DFT results

cupric oxide [P6$_{3}$/mmc] by r2SCAN+rVV10 => volume 12.1 Å³ per atom [measured: CuO (C2/c): volume 10.13 Å³/atom (diffraction)]
ferroelectric orthorhombic hafnia, uniaxial [100] strain of +2% by CHGNet 0.3.0+D3(BJ) (machine-learned potential) => energy relative to the unstrained cell 3.193 meV/atom, uniaxial stress, positive in tension 4.264 GPa
InAlMn$_{6}$ [Pm$\bar{3}$] by PBE => density of states within about 0.2 eV of the Fermi level 1.477 states/eV per atom, spin polarisation near the Fermi level 34.18 %, largest spin moment on one atom 0.660 μB
FeCo [R$\bar{3}$m] by PBEsol => lattice constant a 2.489 Å, lattice constant c 12.08 Å, density 8.822 g/cm³, mean distance to the nearest neighbour 2.474 Å, shortest distance from Co to another atom 2.474 Å [measured: FeCo (wairauite, Pm-3m): density 8.23 g/cm³ (calculated from X-ray cell)]
W4Se7Te [P3m1], +1% biaxial strain in the (0001) plane by HSE06@PBE => calculated band gap 1.08 eV
MgHgSeTe [R3m] by RPBE => volume 33.6 Å³ per atom
γ-gallium selenide, +2% (0001) biaxial strain, out-of-plane dimension fixed by PBE+D3(BJ) => calculated band gap 0.41 eV [measured: unstrained GaSe (R3m): band gap 2.0 eV]
AlSc$_{3}$N$_{4}$ [C2/m] by PBEsol => elastic Debye temperature 907.9 K
Ni$_{3}$In [Pmmm] by PBEsol => volume 12.5 Å³ per atom
In3Ga5Te3Se5 [P3m1], +3% biaxial strain in the (0001) plane, other dimensions held by LDA (remark: doubtful: the gap is so narrow that the bands may be crossed or inverted) => calculated smallest direct gap 0.062 eV
TaTiSiGe [Pmmm], +2% (001) biaxial strain, out-of-plane dimension fixed by rev-vdW-DF2 => density of states within about 0.2 eV of the Fermi level 0.489 states/eV per atom, energy relative to the unstrained cell 11.65 meV/atom, mean in-plane stress, positive in tension 5.519 GPa
aluminum telluride [R3] by PBE => mean electron mass 0.16 electron masses
Ni9Sn2Sb [I4/mmm], +3% uniaxial strain along [100] by SevenNet-l3i5 (machine-learned potential) => energy relative to the unstrained cell 3.775 meV/atom, uniaxial stress, positive in tension 3.190 GPa
GeBiSbSe$_{4}$ [R3m] by LDA => energy of formation -0.24 eV per atom
InCo$_{4}$Fe$_{2}$Ge [R$\bar{3}$m] by PBE => largest spin moment on one atom 2.883 μB
Zn$_{3}$Sn$_{2}$MgSe$_{6}$ [P31m] by HSE06 => calculated smallest direct gap 1.295 eV
Ge2Si [P3m1] by PBEsol => bulk modulus 78 GPa
Co$_{3}$IrSi$_{4}$ [R3] by SevenNet-0 (machine-learned potential) => volume 11.7 Å³ per atom
Sn$_{3}$SSe$_{2}$ [Immm] by PBE => volume 26.8 Å³ per atom
wurtzite aluminum nitride [P6$_{3}$mc], uniaxial [11$\bar{2}$0] strain of +2% by r2SCAN => lowest optical phonon at the zone centre (negative if imaginary) 249.4 cm⁻¹
BST50 [P4/mmm] by MACE-MPA-0 (machine-learned potential) => energy of formation -3.26 eV per atom
cadmium telluride [P6$_{4}$22] by SevenNet-0 (machine-learned potential) => bulk modulus 35 GPa [measured: CdTe (F-43m): bulk modulus 42.4 GPa]
GeSi$_{3}$O$_{8}$ [C2], ε$_{biax}$ = -2% in the (100) plane by PET-OMat-S+D3(BJ) (machine-learned potential) => volume 13.5 Å³ per atom
Cd3ZnSe4 [Cm] by GLLB-SC => mean electron mass 0.10 electron masses
Ta$_{4}$PBr [P4mm] by vdW-DF-cx => density of states within about 0.2 eV of the Fermi level 0.577 states/eV per atom
VHfS$_{4}$ [P$\bar{4}$m2] by PET-OMat-S (machine-learned potential) (remark: without LO-TO splitting) => top optical phonon 380 cm⁻¹
RuIrO3 [R3c] by PET-OMat-S (machine-learned potential) (remark: doubtful: it relaxed to a cell whose proportions differ from the given one's by over 8%) => bulk modulus 232 GPa
CuPd$_{3}$ [Cmmm], in the Ni$_{3}$Cu lattice by PBEsol => density of states within about 0.2 eV of the Fermi level 0.750 states/eV per atom
CuCoSi$_{2}$ [Pmc2$_{1}$] by PBEsol => lattice constant a 3.326 Å, lattice constant b 5.646 Å, lattice constant c 5.179 Å, density 6.100 g/cm³, mean distance to the nearest neighbour 2.276 Å, shortest distance from Si to its first shell of neighbours 2.240 Å
TiZr$_{2}$HfO$_{8}$ [C222], ε$_{biax}$ = +2% in the (001) plane by LAK => calculated smallest direct gap 3.569 eV
Co$_{8}$WNb$_{2}$Ta [R3m], spin-polarized, FM by PBE => density of states within about 0.4 eV of the Fermi level 1.566 states/eV per atom, spin polarisation near the Fermi level -7.77 %, largest spin moment on one atom 0.413 μB
CuLi$_{6}$Cl$_{8}$ [Fm$\bar{3}$m] by MACE-MPA-0 (machine-learned potential) => bulk modulus 32 GPa